Calculated properties

At the r2SCANh level, cadmium metatitanate (space group Pmc2₁, orthorhombic) shows a calculated min. direct gap of 3.70 eV, a calculated Eg^SOC of 3.70 eV, a density of 6.33 g/cm³ and an E_compound − E_competing phases of 27 meV/atom. In experiments on CdTiO3 (perovskite type, Pnma), the density is 6.33 g/cm³ (X-ray cell volume). In experiments on CdTiO3 (Pnma), the band gap is 2.8 eV (powder, diffuse reflectance). At the r2SCAN meta-GGA level, TiAl₄ (space group I4/m, tetragonal) shows a density of 3.26 g/cm³, an E_compound − E_competing phases of 120 meV/atom, a cohesive energy of 4.04 eV per atom and a N(EF) of 0.65 per eV per atom. According to HSE06 hybrid DFT, CaLaAlSiO₆ (space group F4̄3m, cubic) has a calculated VBM–CBM gap of 5.92 eV. At the DFT (PBEsol) level, HfNb6Mo5 (space group P3m1) shows an electrical resistivity of a square nanowire 8 nm wide at 300 K of 21.1 μΩ-cm. At the r2SCAN meta-GGA level, NdZn₃Sn (space group I4mm, tetragonal) shows a volume per atom of 20.5 Å3/atom. At the r2SCAN meta-GGA level, W2ReTc (space group Fm-3m) shows a density of 17.76 g/cm³, a cohesive energy of 7.38 eV per atom and a N(EF) of 0.885 per eV per atom. At the r2SCAN+rVV10 level, Pb₄MgSeS₄ (space group P3m1, trigonal) shows a compression modulus of 49 GPa. At the strained cells' stresses (r2SCAN+rVV10) level, MgAs₂Te₂Se₂ (space group R3̄m, rhombohedral) shows a longitudinal modulus CL as entered in AMSET of 72 GPa. According to HSE06 hybrid DFT, chalcopyrite copper aluminum selenide has an assured hole Fermi surface complexity factor (HSE06) of 0.9, an assured valence-band density of states effective mass at the HSE06 level of 0.71 m_0, a Nv*K* (electrons, HSE06) of 0.9, a HSE06 conduction-band effective mass in the light-mass direction of 0.16 m_0, a HSE06 electron effective mass along the heaviest direction of 0.17 m_0 and a HSE06 minimum direct CB1–CB2 splitting near the CBM of 0.40 eV. At the r2SCAN meta-GGA level, silicon(IV) oxide (space group P4₂/n, tetragonal) shows an ω_max(Γ) without LO-TO splitting of 1153 cm⁻¹, an IR intensity ratio I_max(770–1250 cm⁻¹)/I_total(full spectrum) of 25 %, an IIR of the most intense line in the range 770–1250 cm⁻¹ of 659 km/mol per formula unit, a volume-normalized sum of IR mode intensities from 770 to 1250 cm⁻¹ of 60.81 km/mol per Å³ and a wavenumber of the most intense infrared band in the 770–1250 cm⁻¹ region of 1028 cm⁻¹. As measured, SiO2 (P42/mnm) has a highest zone-centre phonon of 966.2 cm⁻¹ (Raman). According to r2SCAN meta-GGA, Cu₃HfO₄ (space group C2/m, monoclinic) has a magnetic moment per atom of 0.00 μ_B/atom. According to r2SCAN meta-GGA, bismuth pyrotitanate (space group P3₁, trigonal) has a ΔHf of -2.41 eV per atom. According to Boltzmann equation in PET-OMat, on a structure that the potential relaxed and DFT didn't, BaThV₂O₆ (space group P2₁/m, monoclinic) (temperature: 300) has a mean phonon thermal conductivity κph at 300 K from the Peierls-Boltzmann equation with a learned interatomic potential of 3.29 W m⁻¹ K⁻¹, a κph at 300 K along the most thermally conductive direction, from the BTE using a machine learning potential (MLP) of 4.10 W m⁻¹ K⁻¹, a smallest eigenvalue of κ_lat (ML potential, phonon BTE, T = 300 K) of 2.42 W m⁻¹ K⁻¹, a max/min LTC anisotropy at 300 K (MLIP-BTE) of 1.69, a direction-averaged LTC in the isotopically pure limit at 300 K (MLP-based phonon BTE) of 3.29 W m⁻¹ K⁻¹ and a mean relative phonon linewidth at 300 K (BTE, machine-learning potential) of 2.59 %. According to r2SCAN+rVV10, Cu₂Bi₄Te (space group R3̄m, rhombohedral) has a N(EF) of 0.237 per eV per atom. At the r2SCAN meta-GGA level, Cs5SiBiAs2 (space group Pnma) shows a phononic thermal conductivity κph parallel to the crystallographic a axis at 300 K from the BTE at the r2SCAN level of 0.15 W m⁻¹ K⁻¹, a lattice thermal cond. κ_latt ∥ b (T = 300 K, r2SCAN, Boltzmann eq.) of 0.28 W m⁻¹ K⁻¹, a lattice thermal conductivity along the c axis at 300 K (BTE, r2SCAN) of 0.19 W m⁻¹ K⁻¹, a Λ50 at 300 K (phonon BTE, r2SCAN) of 3.6 nm, an average lattice thermal conductivity κL at 300 K without isotope scattering (Boltzmann transport equation, r2SCAN) of 0.21 W m⁻¹ K⁻¹ and a four-phonon scattering fraction for heat-carrying modes at 300 K from the Boltzmann transport equation with r2SCAN of 18.0 %. At the r2SCAN meta-GGA level, AgZn₂AlO₄ (space group I4̄2m, tetragonal) shows a density of 5.65 g/cm³, an E_compound − E_competing phases of 91 meV/atom and a cohesive energy of 4.41 eV per atom. According to r2SCAN+rVV10, Li₃TaMo₂Os₂Ir₄ (space group Immm, orthorhombic) has a compression modulus of 258 GPa. According to linear response in r2SCAN, copper(II) sulphide (space group R3̄m, rhombohedral) (spin-orbit: if heavy) has an electron-phonon mass enhancement parameter λ of 0.58. According to r2SCAN+U, TlV₂O₅ (space group P2₁/c, monoclinic) has a modulus of rigidity (G) of 15 GPa and an elastic modulus of 37 GPa. According to HSE06 hybrid DFT, Ca₂ScIn₂GaO₈ (space group P2₁/m, monoclinic) has a calculated min. direct gap of 4.56 eV and a density of 5.58 g/cm³. At the r2SCAN meta-GGA level, Rb₃C₆F₂ (space group P3̄m1, trigonal) shows a volume per atom of 16.8 Å3/atom. At the r2SCAN+U level, BIT (space group I4̄3d, cubic) shows a density of 6.17 g/cm³ and an E_compound − E_competing phases of 40 meV/atom. In experiments on Bi4Ti3O12 (phase not stated), the density is 7.8 g/cm³ (single crystal, pycnometric). According to r2SCAN+rVV10, caesium auride (space group P6₃/mmc, hexagonal) has a ΔHf of -0.32 eV per atom. At the r2SCAN meta-GGA level, CrB-type tantalum monoboride shows a density of 14.19 g/cm³, an E_compound − E_competing phases of -69 meV/atom, a cohesive energy of 7.91 eV per atom and a N(EF) of 0.20 per eV per atom. Experiment gives TaB (Cmcm) a density of 14.19 g/cm³ (orthorhombic, theoretical density).